Computed values

Crystal & Space group & observed & Method & Result \\
\hline
orthorhombic PdHg & Pnma & PdHg (P4/mmm): volume = 16.95 Å³/atom (diffraction) & r2SCAN & atomic volume 18 A^3/atom \\
cubic Ba2BiNiO6 & Fm-3m & - & r2SCAN+U & ΔHf -1.9 eV per atom \\
orthorhombic Cs3TaTe5 & Cmc2_1 & - & r2SCAN & ΔHf -0.9 eV per atom \\
rhombohedral CaLa3As3 & R3c & - & r2SCAN & total magnetic moment per atom 0.0 μB/atom \\
tetragonal RbCaAs & P4/nmm & - & an optimally tuned hybrid with spin-orbit coupling & computed energy band gap 2.7 eV \\
hexagonal Rb3VBr3Cl2 & P6_3/mcm & - & r2SCAN+U & atomic volume 31 A^3/atom \\
hexagonal LiEuAs & P6_3/mmc & - & r2SCAN & bulk modulus B0 44 GPa \\
rhombohedral LuScO3 & R-3 & - & r2SCAN & total magnetic moment per atom 0.0 μB/atom \\